compound	symmetry	case	functional	result	experiment
InAlN2	P3m1	+0.5% uniaxial strain along [0001]	DFT-PBEsol	lattice constant a 3.303 Å; lattice constant c 5.476 Å; density 5.450 g/cm³; mean distance to the nearest neighbour 1.956 Å; shortest distance from Al to its first shell of neighbours 1.870 Å; longest distance from Al to its first shell of neighbours 1.985 Å	-
ordered Li₃As₀.₅Sb₀.₅	P6̄m2	-	DFT-HSE06	lattice constant a 4.506 Å; lattice constant c 8.023 Å; density 2.805 g/cm³; mean distance to the nearest neighbour 2.587 Å	-
ordered MgSe₀.₅Te₀.₅	R3̄m	(0001)-plane biaxial strain: -0.8%	DFT-r2SCAN	lattice constant a 4.004 Å; lattice constant c 19.88 Å; density 4.604 g/cm³; mean distance to the nearest neighbour 2.813 Å; shortest distance from Mg to its first shell of neighbours 2.781 Å; longest distance from Mg to its first shell of neighbours 2.910 Å	-
ScAl₂N₃	P3m1	at 8 GPa	DFT-r2SCAN	lattice constant a 3.149 Å; lattice constant c 7.873 Å; density 3.461 g/cm³; mean distance to the nearest neighbour 1.898 Å; shortest distance from N to its first shell of neighbours 1.862 Å; longest distance from N to its first shell of neighbours 2.116 Å	-
Mg3HgTe4	P-43m	at 6 GPa	DFT-HSE06	lattice constant a 6.228 Å; density 5.387 g/cm³; mean distance to the nearest neighbour 2.689 Å; shortest distance from Mg to its first shell of neighbours 2.681 Å; longest distance from Mg to its first shell of neighbours 2.681 Å; change in volume -11.51 %	-
Rb₂MnI₅Br	I4mm	-	DFT-r2SCAN	lattice constant a 7.913 Å; lattice constant c 11.25 Å; density 4.433 g/cm³; mean distance to the nearest neighbour 2.943 Å	-
CdGa₄P₄Se	R3m	-	DFT-r2SCAN	lattice constant a 3.906 Å; lattice constant c 49.15 Å; density 4.559 g/cm³; mean distance to the nearest neighbour 2.391 Å	-
AgAuN₄Te₂	P1̄	+1.5% axial strain in the [010] direction	HSE06+D3	lattice constant a 4.044 Å; lattice constant b 6.585 Å; lattice constant c 8.573 Å; density 4.538 g/cm³; mean distance to the nearest neighbour 1.848 Å; shortest distance from Te to its first shell of neighbours 2.565 Å	-
TaNbC	P1̄	-	DFT-PBEsol	lattice constant a 3.102 Å; lattice constant b 5.377 Å; lattice constant c 5.829 Å; density 11.54 g/cm³; mean distance to the nearest neighbour 2.176 Å; mean distance from Nb to its 3 nearest neighbours 2.184 Å	-
RbCu3Se2	P-3m1	-	DFT-r2SCAN	lattice constant a 5.266 Å; density 4.427 g/cm³; mean distance to the nearest neighbour 2.489 Å	-
Ba2GaNbO6	Fm-3m	-	DFT-r2SCAN	lattice constant a 8.064 Å; density 6.755 g/cm³; mean distance to the nearest neighbour 2.175 Å	-
ordered MgS₀.₅Se₀.₅	R3̄m	at 2.5 GPa	DFT-r2SCAN	lattice constant a 3.728 Å; lattice constant c 18.27 Å; density 3.616 g/cm³; mean distance to the nearest neighbour 2.620 Å; shortest distance from Se to its first shell of neighbours 2.671 Å; longest distance from Se to its first shell of neighbours 2.671 Å	-
In₄GaP₃Sb₂	R3m	(112̄0)-plane biaxial strain: -0.8%	DFT-r2SCAN	lattice constant a 4.275 Å; lattice constant c 52.68 Å; density 5.134 g/cm³; mean distance to the nearest neighbour 2.576 Å; shortest distance from Sb to its first shell of neighbours 2.635 Å; longest distance from Sb to its first shell of neighbours 2.805 Å	-
Bi3InSe6	R3m	-	r2SCAN+D3(BJ)	lattice constant a 4.094 Å; lattice constant c 57.98 Å; density 7.194 g/cm³; mean distance to the nearest neighbour 2.841 Å	-
InCl (indium monochloride)	Cmcm	(001)-plane biaxial strain: +1.5%	DFT-r2SCAN	lattice constant a 4.361 Å; lattice constant b 12.55 Å; lattice constant c 4.375 Å; density 4.168 g/cm³; mean distance to the nearest neighbour 2.822 Å; shortest distance from Cl to its first shell of neighbours 2.822 Å	unstrained InCl (red, Cmcm): density 4.18 g/cm³ (298 K)
Pd₅InSe	P4/mmm	-	DFT-r2SCAN	lattice constant a 4.047 Å; lattice constant c 7.072 Å; density 10.41 g/cm³; mean distance to the nearest neighbour 2.634 Å	a = 4.027, c = 6.983 Å (powder XRD)
In₄Al₂PSb₅	P3m1	-	DFT-r2SCAN	lattice constant a 4.451 Å; lattice constant c 22.10 Å; density 5.048 g/cm³; mean distance to the nearest neighbour 2.703 Å	-
YGe₃	Cmcm	(010)-plane biaxial strain: +2.4%	DFT-PBEsol	lattice constant a 4.086 Å; lattice constant b 20.38 Å; lattice constant c 3.969 Å; density 6.166 g/cm³; mean distance to the nearest neighbour 2.626 Å; shortest distance from Y to its first shell of neighbours 2.967 Å	-
GaAl2P3	Immm	-	DFT-r2SCAN	lattice constant a 3.594 Å; lattice constant b 5.053 Å; lattice constant c 10.81 Å; density 3.664 g/cm³; mean distance to the nearest neighbour 2.522 Å	-
Sr₂TiAlO₆	Fm3̄m	-	DFT-r2SCAN	lattice constant a 7.703 Å; density 5.030 g/cm³; mean distance to the nearest neighbour 2.070 Å	-
Ba₂F₅	Ibam	-	DFT-r2SCAN	lattice constant a 6.944 Å; lattice constant b 13.70 Å; lattice constant c 4.952 Å; density 5.212 g/cm³; mean distance to the nearest neighbour 2.561 Å	-
WH (tungsten monohydride)	P6₃/mmc	-	DFT-r2SCAN	lattice constant a 2.928 Å; lattice constant c 4.729 Å; density 17.48 g/cm³; mean distance to the nearest neighbour 2.063 Å; shortest distance from W to its first shell of neighbours 2.063 Å; longest distance from W to its first shell of neighbours 2.063 Å	-
IrAgCu₂	P4/mmm	at 5 GPa	DFT-r2SCAN	lattice constant a 2.707 Å; lattice constant c 7.251 Å; density 13.35 g/cm³; mean distance to the nearest neighbour 2.612 Å; shortest distance from Cu to its first shell of neighbours 2.586 Å; longest distance from Cu to its first shell of neighbours 2.707 Å	-
InGa₃P₃Sb	P3m1	at 2 GPa	DFT-r2SCAN	lattice constant a 4.008 Å; lattice constant c 13.26 Å; density 4.849 g/cm³; mean distance to the nearest neighbour 2.408 Å; shortest distance from In to its first shell of neighbours 2.496 Å; longest distance from In to its first shell of neighbours 2.539 Å	-